DFT results

Compound, Space group, Case, Functional, Remark, Result, expt.
AuO, P21/c, -, DFT-PBEsol, -, calculated bandgap 0.16 eV, -
Ag1 Au5 Sb4 Sn4, No. 2, at p = 1 GPa, SOGGA, -, average volume per atom 23.1 Å3/atom, -
Ca4RuO6, R-3c, "-2.4% uniaxial strain along [0001], other dimensions held", DFT-PBEsol, -, average DOS within approximately ±0.4 eV of the Fermi level 0.272 states/eV per atom; near-E_F spin polarization -71.50 %; max. atomic spin moment m_s 1.341 Bohr magnetons; strain energy E_s 6.532 meV/atom; axial stress under uniaxial loading (tensile positive) -6.812 GPa, -
C₃H₉In, No. 86, at p = 1.5 GPa, rVV10, -, ΔV/V_0 -9.727 %, -
Er1 K1 O2, No. 166, -, DFT (r2SCAN), -, max. atomic spin moment m_s 2.922 Bohr magnetons, -
Cu1 Ge1 Se4 Sn2, No. 6, -, hybrid DFT (HSE06), -, calculated bandgap 0.00 eV, -
Ag1 Al8 Cu3, No. 21, -, MACE-MPA-0 (machine-learned potential), -, bulk elastic modulus 98 GPa, -
Ga6 Mn1 Ni5, No. 71, "biaxial ε_∥ = -1%, (001) plane", hybrid DFT (HSE06), not the ground state; doubtful: it relaxed to a cell whose proportions differ from the given one's by over 8%, average DOS within approximately ±0.4 eV of the Fermi level 0.266 states/eV per atom; near-E_F spin polarization -9.44 %; max. atomic spin moment m_s 4.066 Bohr magnetons; strain energy E_s 1.709 meV/atom; average in-plane stress (tensile positive) -2.158 GPa, -
Mn2Au10AlIn, I4/mmm, no spin, DFT-PBEsol, -, average DOS within approximately ±0.4 eV of the Fermi level 1.324 states/eV per atom; energy relative to the FM-initialized state 1997 meV per Mn atom, -
Ni12 Si7 Zr2, No. 147, "biaxial ε_∥ = -1.2%, (11-20) plane", hybrid DFT (HSE06), -, average volume per atom 12.0 Å3/atom, -
Sb6S4Se2Te3, Cm, -, optB88-vdW, -, calculated minimum direct energy gap 0.372 eV, -
tetragonal TlSe, No. 140, -, DFT-PBEsol, -, average volume per atom 27.5 Å3/atom, volume 28.02 Å³/atom (diffraction)